{"formula": "AcHLiSb", "sg": "P3m1, trigonal", "xc": "GGA-PBEsol", "mean atomic volume [A^3/atom]": 20.3}
{"formula": "Cs2S2Se2Sn2Sr", "sg": "C2/m, monoclinic", "xc": "GGA-PBEsol", "remark": "doubtful", "average electronic part of the relative permittivity": 6.914, "polarization-averaged long-wavelength refractive index": 2.629}
{"formula": "AlCu2LaMg", "sg": "I-4m2, tetragonal", "xc": "HSEsol", "mean atomic volume [A^3/atom]": 19.6}
{"formula": "BrIK", "sg": "C2/m, monoclinic", "xc": "HSE", "reciprocal of the direction-averaged inverse hole effective mass [mₑ]": 2.093, "highest phonon frequency at q = 0 for the cell used in the calculation [1/cm]": 178.6, "mixing energy relative to KBr2 and KI2 in the C2/m structure [meV atom⁻¹]": -45.07}
{"formula": "Ni4Cu3", "sg": "R3", "case": "on the lattice of Pt4Cu3", "xc": "r²SCAN", "calculated VBM–CBM gap [eV]": 0.00}
{"formula": "GeO6TiZn2", "sg": "R3, rhombohedral", "xc": "SevenNet-l3i5+D3(BJ) (machine-learned potential)", "ΔHf [eV atom⁻¹]": -1.99}
{"formula": "Ga2S2Te", "sg": "I41md, tetragonal", "case": "-1.5% uniaxial strain parallel to [100]", "xc": "GGA-PBEsol", "mean atomic volume [A^3/atom]": 25.0}
{"formula": "B19 MoRh", "xc": "GGA-PBEsol", "mean atomic volume [A^3/atom]": 14.2}
{"formula": "CsVS2", "sg": "C2/c", "case": "-3% uniaxial strain along [010]", "xc": "r²SCAN", "calculated min. direct gap [eV]": 0.560}
{"formula": "B2Cr2In", "sg": "Cmmm, orthorhombic", "xc": "HSE", "DOS within ~0.4 eV of EF [states/eV per atom]": 0.497, "modulus of rigidity (Hill average) [GPa]": 90.03, "modulus of elasticity (Hill average) [GPa]": 236.2, "highest phonon frequency at q = 0 for the cell used in the calculation [1/cm]": 888.7, "VRH Poisson's ratio": 0.312, "polycrystalline P-wave velocity [km/s]": 6.585}
{"formula": "HgMgTe2", "sg": "C2/m, monoclinic", "xc": "GGA-PBEsol", "remark": "without LO-TO splitting", "highest Γ-point phonon frequency [1/cm]": 221}
{"formula": "AlN2Sc", "sg": "P4/mmm, tetragonal", "case": "(001) in-plane biaxial strain of +1.2%", "xc": "DFT-LDA", "calculated min. direct gap [eV]": 0.595}
{"formula": "1T-SnSe2", "sg": "P-3m1", "case": "at 4 GPa", "xc": "r2SCAN+D3(BJ)", "calculated VBM–CBM gap [eV]": 0.54, "observed": "SnSe2 (P-3m1) at ambient pressure: optical gap 1.21 eV (300 K, piezoreflectance)"}
{"formula": "CdSSe2Zn2", "sg": "Cm, monoclinic", "xc": "PET-MAD-S 1.6 (machine-learned potential)", "remark": "without LO-TO splitting", "highest Γ-point phonon frequency [1/cm]": 293}
{"formula": "CdGa6Hf3Zn2", "sg": "C2/m, monoclinic", "xc": "HSE", "ΔHf [eV atom⁻¹]": -0.37}
{"formula": "CuLa2LiO2Se2", "sg": "P-4m2, tetragonal", "xc": "r²SCAN", "lattice constant a [Å]": 4.076, "lattice constant c [Å]": 8.873, "density [g/cm^3]": 6.062, "mean nearest-neighbour distance [Å]": 2.445}
{"formula": "Y8Si5C", "sg": "I-4", "case": "+2.4% biaxial strain in the (001) plane, other dimensions held", "xc": "r²SCAN", "lowest optical-branch frequency at the BZ center (negative for an imaginary mode) [1/cm]": 42.50}
{"formula": "chalcopyrite As2CdSi", "case": "under +4.5% shear between [110] and [001]", "xc": "PBEsol+D3", "strain energy Es [meV atom⁻¹]": 6.705, "shearing stress (τ) [GPa]": 2.061}
{"formula": "BiSb3SeTe5", "sg": "Pm, monoclinic", "xc": "rVV10", "lowest optical-branch frequency at the BZ center (negative for an imaginary mode) [1/cm]": 36.98}
{"formula": "Cd2Hg2Se5Zn", "sg": "Cm, monoclinic", "case": "(001) in-plane biaxial strain of -0.75%", "xc": "r²SCAN", "remark": "without LO-TO splitting", "highest Γ-point phonon frequency [1/cm]": 207}
{"formula": "L12 Ni3V", "xc": "r2SCAN+rVV10", "DOS within ~0.4 eV of EF [states/eV per atom]": 0.946, "electron spin polarization in an energy window around EF [%]": 76.24, "largest atomic spin magnetic moment [Bohr magnetons]": 1.088}
{"formula": "K2Li2SeTe", "sg": "P4mm", "xc": "mBEEF", "mean atomic volume [A^3/atom]": 27.0}
{"formula": "F2N2Zn", "sg": "C2/m, monoclinic", "case": "under 0.5 GPa pressure", "xc": "PBEsol+D3", "lowest optical-branch frequency at the BZ center (negative for an imaginary mode) [1/cm]": 81.27}
{"formula": "YLaSi2", "sg": "Amm2", "xc": "HSE", "speed of sound (shear waves, polycrystal) [km/s]": 3.370, "Debye characteristic temperature from elastic data [K]": 386.4}